Calculated properties

Crystal & Symmetry & Case & measured & Functional & Remark & Result \\
\hline
ω-zirconium & - & - & density 6.59 g/cm³ (ω), a = 5.04, c = 3.132 Å (synchrotron X-ray diffraction) & DFT (PBE) & - & density 6.555 g/cm3; ⟨d$_{NN}$⟩ 2.990 Å; cell length a 5.042 Å; c 3.149 Å; mean first-shell distance ⟨R⟩ for the Zr site 3.216 Å \\
MgLiAs & No. 129 & - & - & PET-OMat-S (machine-learned potential) & - & c$_{44}$ 48.13 GPa \\
Al$_{6}$TaTi & No. 65 & -3% (001) biaxial strain & - & EAM (force field) & doubtful: it relaxed to a cell whose proportions differ from the given one's by over 8% & energy relative to the unstrained structure 15.18 meV/atom; direction-averaged in-plane stress σ$_{ip}$ (positive for tension) -4.880 GPa \\
AlN & Fm-3m & - & AlN (F-43m): highest zone-centre phonon 646 cm⁻¹ (film, infrared spectroscopic ellipsometry) & PBE+D4 & without LO-TO splitting & highest optical phonon frequency at Γ 478 cm-1 \\
Ga3AlN4 & P-43m & - & Ga3AlN4 (alloy, P63mc): band gap 3.95 eV (film, 106 nm, 300 K, spectroscopic ellipsometry) & optB88-vdW & - & computed lowest direct bandgap 2.395 eV \\
Fe$_{2}$BiTiO$_{6}$ & No. 146 & at 9 gigapascals & - & SCAN & - & magnetic moment per atom 0.02 μB per atom \\
MoWO$_{6}$ & No. 123 & at 7.5 gigapascals & - & revTPSS & - & atomic volume 13.5 Å^3/atom \\
MoO$_{3}$ (molybdenum trioxide) & - & freestanding sheet & - & HSE06@PBE & - & computed lowest direct bandgap 4.163 eV \\
rutile titanium dioxide & No. 136 & - & volume 10.41 Å³/atom (diffraction) & DFT (PBE) & - & atomic volume 10.7 Å^3/atom \\
marcasite-type iron diselenide & - & under uniaxial strain of +3% in the [001] direction & - & HSE06 hybrid DFT & doubtful & computed lowest direct bandgap 2.218 eV \\
ZnCd$_{5}$SSe$_{5}$ & No. 6 & under uniaxial strain of +2.4% in the [010] direction & - & RPBE & - & atomic volume 29.1 Å^3/atom \\
AgAuAl & R3m & - & - & EAM (force field) & doubtful: it relaxed to a cell whose proportions differ from the given one's by over 8% & c$_{44}$ 19.09 GPa; Poisson's ratio from the Hill-averaged bulk and shear moduli 0.390; longitudinal acoustic velocity (polycrystalline average) 3.771 km/s; transverse acoustic velocity v$_{T}$ in polycrystalline form 1.600 km/s; θ$_{D}$ from the mean sound velocity 209.7 K \\
RuFeAl2 & P4/mmm & - & - & DFT (PBEsol) & doubtful & magnetic moment per atom 0.22 μB per atom \\
SnSiGe2 & R3m & +2.4% uniaxial strain along [0001], other dimensions held & - & PET-MAD-S 1.6 (machine-learned potential) & - & energy relative to the unstrained structure 5.443 meV/atom; axial stress under uniaxial loading (tensile positive) 2.839 GPa \\
Hg$_{3}$Os$_{4}$Si$_{3}$ & No. 12 & - & - & PET-MAD-S 1.6 (machine-learned potential) & without LO-TO splitting & highest optical phonon frequency at Γ 463 cm-1 \\
ZrReS2Te2 & P-6m2 & at 1 GPa & - & r2SCAN+D3(BJ) & - & relative volume variation -2.693 % \\
AlB2N3 & P63/mmc & at 3 GPa & - & PBE0@PBE & - & computed lowest direct bandgap 4.189 eV \\
Mg5ZnSe6 & Cmmm & - & - & DFT (PBEsol) & - & harmonic average of the effective mass of holes over crystal directions 0.475 mₑ \\
Ga6Se7 & P21/m & at 4 GPa & - & PBEsol0 & doubtful & computed lowest direct bandgap 0.972 eV \\
MoWSe$_{4}$ & No. 59 & under uniaxial strain of -1% in the [010] direction & Mo0.5W0.5Se2 (monolayer, P63/mmc): optical gap 1.57 eV (monolayer, 300 K, photoluminescence) & DFT-LDA & - & computed VBM–CBM gap 0.69 eV \\
LaCuOS (lanthanum copper oxysulfide) & No. 129 & +1.5% (110) biaxial strain, out-of-plane dimension fixed & - & DFT (PBE) & - & ε(0) 30.1 \\
CaPbSb$_{4}$O$_{12}$ & No. 162 & uniaxial ε_[1-100] = +2%, ε$_{⊥}$ = 0 & - & PET-MAD-S 1.6 (machine-learned potential) & - & energy relative to the unstrained structure 4.153 meV/atom; axial stress under uniaxial loading (tensile positive) 4.680 GPa \\
LaLi$_{3}$ & No. 123 & - & - & DFT (PBE) & doubtful: the cell is unstable against strain in DFT & c$_{11}$ 4.47 GPa; c$_{12}$ 28.00 GPa; c$_{13}$ 10.78 GPa; c$_{33}$ 27.31 GPa; c$_{44}$ 2.46 GPa \\
CdF$_{2}$ (cadmium fluoride) & - & freestanding sheet & - & HSEsol & - & computed lowest direct bandgap 5.830 eV \\
TlBiMo2O6 & Pmm2 & -1.5% biaxial strain in the (100) plane & - & DFT-LDA & - & computed VBM–CBM gap 0.00 eV \\
cubic strontium titanate & - & - & shear modulus 116.8 GPa, Young's modulus 267 GPa, C11 316 GPa (cubic, single crystal, 298 K, adiabatic), C12 102 GPa (cubic perovskite, single crystal, 300 K, resonant ultrasound spectroscopy), C44 121.5 GPa (cubic, single crystal, 298 K, adiabatic) & DFT (PBE) & - & G$_{Hill}$ 108.8 GPa; VRH Young's modulus 268.5 GPa; c$_{11}$ 312.1 GPa; c$_{12}$ 96.85 GPa; c$_{44}$ 109.5 GPa \\
Cu$_{2}$CdO$_{3}$ & No. 156 & - & - & DFT (PBE) & - & atomic volume 13.3 Å^3/atom \\
Zn$_{3}$MgS$_{4}$ & No. 8 & - & Zn0.75Mg0.25S (alloy, P63mc): band gap 3.95 eV (film, 300 K, optical transmission) & HSEsol & - & computed VBM–CBM gap 3.51 eV \\
ZnPbSe$_{2}$ & No. 156 & - & - & TASK & - & average electron effective mass 0.42 mₑ \\
CsN$_{2}$ & No. 139 & - & - & r2SCAN meta-GGA & - & average DOS within approximately ±0.2 eV of the Fermi level 0.652 states/eV per atom; avg. Fermi velocity v$_{F}$ 3.699 10⁵ m/s \\
α-quartz germanium dioxide & - & - & volume 13.54 Å³/atom (298 K, diffraction) & DFT (PBE) & - & atomic volume 14.4 Å^3/atom \\
SiGe & No. 44 & - & - & Tersoff (force field) & - & atomic volume 21.3 Å^3/atom \\